Computed values

the Hubbard-I limit (on PBEsol, with multiplets scaled to measurement) predicts that YbBi₂O₄Cl (P4/mmm, no. 123) has an ECT (VB → 4f) of 3.7 eV and a valency of the lanthanide ion within Hubbard-I of 3.